[HSE06] MgSnP (space group P4/nmm, tetragonal): calculated E_g = 0.00 eV
[PET-OMat-S (machine-learned potential)] MoCuAl4 (space group P4/mmm), Co substituting for Cu, 1 in 4: substitution energy E_sub = -0.25 eV
[r2SCAN+rVV10] Y6S3Te5Se (space group Cm) (remark: doubtful: it includes the strain energy of another functional's geometry): heat of formation = -1.91 eV per atom
[r2SCAN+rVV10] MgTi₄N₅(0 1 0) slab (space group Immm, orthorhombic), 4.2 Å film: E_surf = 1.65 J/m2
[LDA] triclinic Ag₂Mo₂O₇, Hg on the Ag site (Hg(Ag)) (5-fold site), 1 in 8 (remark: doubtful): calculated largest energy gap near the Fermi level = 0.582 eV [measured: undoped Ag2Mo2O7 (P-1): band gap 2.63 eV (diffuse reflectance)]
[HSEsol] Rh₆BSn₄ (space group P6₃/mmc, hexagonal): density of states within about 0.4 eV of the Fermi energy = 0.181 states/eV per atom
[r2SCAN+rVV10] Na2In2SiS6 (space group Cc), I substituting for S (site 1 of 6), 1 in 24: calculated largest energy gap near the Fermi level = 1.931 eV, calculated energy separation between the highest filled and lowest empty states = 0.352 eV [measured: undoped Na2In2SiS6 (monoclinic, Cc): band gap 3.27 eV]
[PBEsol] Zr₅TaZn₄(1 1 0) slab (space group P4/mmm, tetragonal), 7.1 Å film: density of states within about 0.2 eV of the Fermi energy = 1.099 states/eV per atom
[optB88-vdW] Ca2Bi2SbPO8 (space group Cm) (remark: doubtful: it includes the strain energy of another functional's geometry): heat of formation = -1.91 eV per atom
[r2SCAN] CoPd₂Cu₃Sn₂ (space group Pmmm, orthorhombic): density of states within about 0.4 eV of the Fermi energy = 0.565 states/eV per atom
[PBEsol] BaSnS₃ (space group Pm3̄m, cubic): mean atomic volume = 25.2 Å3/atom
[HSE06@PBE] BiSeI(0 1 0) slab (space group Pnma, orthorhombic), 8.5 Å film: electron affinity = 3.74 eV [measured: BiSeI (Pnma): electron affinity 4.1 eV (film, UPS ionisation energy minus the measured optical gap)]
[r2SCAN+SOC] La₂PdCu₃Sn₄ (space group C222, orthorhombic), Sb on the Sn site (Sb(Sn)) (site 2 of 3), 1 in 12: density of states within about 0.4 eV of the Fermi energy = 0.410 states/eV per atom
[r2SCAN+D3(BJ)] TiTe (space group P4/nmm), neutral C interstitial, 32-atom cell: density of states within about 0.4 eV of the Fermi energy = 0.698 states/eV per atom
[MACE-MPA-0 (machine-learned potential)] Fe₃W (space group Pm3̄m, cubic): mean atomic volume = 11.6 Å3/atom
[r2SCAN] GeSi₄ (space group I4₁/amd, tetragonal): heat of formation = 0.01 eV per atom
[r2SCAN+SOC] Ba₅Al₅Si (space group P6̄m2, hexagonal), Sr on the Ba site (Sr(Ba)) (5-fold site), 1 in 15 (remark: doubtful: it includes the strain energy of another functional's geometry): substitution energy E_sub = -0.02 eV
[r2SCAN] Y2Co12P7 (space group P-6), S substituting for P (site 1 of 3), 1 in 14: substitution energy E_sub = 0.86 eV
[r2SCAN+rVV10] AuTlBr₄ (space group C2/m, monoclinic), 2D slab, 2 layers: ionization potential = 6.91 eV
[HSE06] La₂YIn₃Te₆(0 1 0) slab (space group C2/m, monoclinic), 6.7 Å film: electron affinity = 3.25 eV
[HSE06] Cs2PoI6 (space group Fm-3m), (111) surface, 20.3 Å film: calculated E_g (direct) = 2.574 eV
[r2SCAN] Pd₂Au₂Bi(1 0 0) slab (space group P4/mbm, tetragonal), 7.2 Å film: average distance from each atom to its closest neighbor = 2.689 Å, slab thickness d between the centres of the outermost atoms = 5.453 Å, minimum atomic pair distance r_min = 2.653 Å
[HSE06] HgMg₂SeSTe (space group Cm, monoclinic): Se–neighbour distance averaged over the 4 closest atoms = 2.627 Å, S–neighbour distance averaged over the 4 closest atoms = 2.517 Å
[HSE06] Sr₃Mg₄Y (space group P4/mmm, tetragonal), neutral Y vacancy (V(Y)), 32-atom cell, from the pure elements (remark: doubtful: it includes the strain energy of another functional's geometry): formation energy E_f = 1.56 eV